Calculated properties

## cubic scandium nitride
optB88-vdW results
density of states within about 0.2 eV of the Fermi level: 0.019 states/eV per atom

## TaWMo2Se8 (space group Pmm2, no. 25), +1.12% shear strain between [100] and [001]
LDA results
remark: doubtful
density of states within about 0.4 eV of the Fermi level: 0.268 states/eV per atom

## 21R-silicon carbide, +1.5% uniaxial strain along [1-100]
PBE results
hole mass (harmonic mean over directions): 0.586 m_e
expt.: unstrained SiC (4H, P63mc): hole mass = 1 m_e (density-of-states)

## Cs2Ni6O7 (space group Pnnm, no. 58)
PBE+U results
lattice constant a: 10.30 Å
lattice constant b: 10.40 Å
lattice constant c: 3.863 Å

## ThCr2Si2-type LaPd2As2, +4.5% biaxial strain in the (001) plane, other dimensions held
PBEsol results
theoretical band gap: 0.00 eV
expt.: unstrained LaPd2As2 (ThCr2Si2 type, collapsed tetragonal, I4/mmm): band gap = 0 eV (a metal, no gap)

## PbSnSeTe (space group R3m, no. 160), at 1 GPa
LDA results
volume: 28.2 Å³ per atom

## AlB2-type yttrium diboride (space group P6/mmm, no. 191), -1% biaxial strain in the (0001) plane
PBE results
density of states within about 0.2 eV of the Fermi level: 0.334 states/eV per atom
mean Fermi velocity: 6.011 10⁵ m/s
energy relative to the unstrained cell: 3.110 meV/atom
mean in-plane stress, positive in tension: -3.864 GPa

## Nb2WMo (space group Pmm2, no. 25), -1% biaxial strain in the (001) plane
MACE-MPA-0 (machine-learned potential) results
volume: 16.8 Å³ per atom

## W2MoO9 (space group Cmmm, no. 65), -0.75% biaxial strain in the (001) plane
PET-MAD-S 1.6 (machine-learned potential) results
volume: 14.7 Å³ per atom

## BiGaSe2Te (space group P3m1, no. 156)
MS2 results
density of states within about 0.4 eV of the Fermi level: 0.218 states/eV per atom

## Mn3SnC (space group Pm-3m, no. 221), +2.4% biaxial strain in the (111) plane
PBEsol results
density of states within about 0.2 eV of the Fermi level: 0.811 states/eV per atom
spin polarisation near the Fermi level: -35.47 %
largest spin moment on one atom: 1.113 μB
mean in-plane stress, positive in tension: 8.883 GPa
expt.: unstrained Mn3SnC (cubic antiperovskite, Pm-3m): ordered moment = 2.4 μB (powder, for Mn, neutron diffraction)

## ScPb2TaO6 (space group Amm2, no. 38), -1% uniaxial strain along [001]
PBEsol0 results
theoretical smallest direct gap: 4.452 eV

## SiCN2H5BrCl2 (space group Pmm2, no. 25), at 1.5 GPa
rev-vdW-DF2 results
hole mass (harmonic mean over directions): 0.192 m_e

## WMoO6, two-dimensional (2D) nanosheet, +1.5% biaxial strain in its plane
LDA results
energy relative to the unstrained cell: 6.142 meV/atom
mean in-plane stress, positive in tension: 3.548 N/m

## ReMoO6 (space group P4212)
rSCAN results
remark: doubtful: it includes the strain energy of another functional's geometry
formation energy: -1.88 eV per atom

## ZrTi3O8 (space group C222), +3% uniaxial strain along [001]
PBEsol results
volume: 12.1 Å³ per atom

## Sc2CaSnO6 (space group R3, no. 146)
MACE-MPA-0 (machine-learned potential) results
remark: without LO-TO splitting
highest zone-center phonon frequency: 620 cm⁻¹

## Ag2As2S3Te3 (space group Cm, no. 8)
LAK results
theoretical band gap: 0.00 eV

## TaNbCN (space group P4/mmm, no. 123), +3% uniaxial strain along [001]
r2SCAN results
lattice constant a: 3.121 Å
lattice constant c: 4.581 Å
density: 11.16 g/cm³
mean distance to the nearest neighbour: 2.207 Å
shortest distance from Nb to its first shell of neighbours: 2.207 Å
longest distance from Nb to its first shell of neighbours: 2.291 Å

## NaCl-type scandium bismuthide, +1% uniaxial strain along [111]
PET-MAD-S 1.6 (machine-learned potential) results
energy relative to the unstrained cell: 0.177 meV/atom
uniaxial stress, positive in tension: 0.287 GPa

## InAl2 (space group Cmcm)
vdW-DF-cx results
volume: 20.6 Å³ per atom

## LaYAl2O6 (space group I-42m)
r2SCAN results
formation energy: -3.66 eV per atom

## HfNbTi2O8 (space group Cm, no. 8)
SevenNet-l3i5 (machine-learned potential) results
shear modulus (Hill average): 41.77 GPa
Young's modulus (Hill average): 115.5 GPa
Poisson's ratio (Hill average): 0.382
longitudinal speed of sound in a polycrystal: 6.561 km/s
transverse speed of sound in a polycrystal: 2.867 km/s
elastic Debye temperature: 405.0 K

## SnSTe (space group P-3m1)
optB88-vdW results
density of states within about 0.2 eV of the Fermi level: 0.527 states/eV per atom